r2SCAN+rVV10 run on Li2MnO6H6 (P1) finished: volume per atom = 6.9 Å³/atom
r²SCAN run on Pd2NiYH (P4/mmm) finished: volume per atom = 13.3 Å³/atom
r²SCAN run on AlCo3Mn4 (Amm2) finished: volume per atom = 12.2 Å³/atom
r2SCAN+rVV10 run on YbCrSb (P4/nmm) finished: volume per atom = 23.3 Å³/atom
PBE run on ReOsIr (Pnma) finished: volume per atom = 14.5 Å³/atom
HSE06+D3 run on LiSnF3 (R3m) finished: volume per atom = 13.0 Å³/atom
r²SCAN run on CuBa3O5 (I4/mcm) finished: volume per atom = 17.1 Å³/atom
r²SCAN run on Mn2N (dimanganese nitride) (P4/nmm) finished: volume per atom = 11.2 Å³/atom
r2SCAN+rVV10 run on VF2 (vanadium(II) fluoride) (P-3m1) finished: volume per atom = 12.0 Å³/atom [experiment: VF2 (P42/mnm): volume 12.44 Å³/atom (diffraction)]
r²SCAN run on AlNi4Lu (Cmmm) finished: volume per atom = 13.4 Å³/atom
r2SCAN+rVV10 run on PbO4H4 (Pc) finished: volume per atom = 9.2 Å³/atom
r²SCAN run on HfTi2Nb4P (Cmcm) finished: volume per atom = 17.4 Å³/atom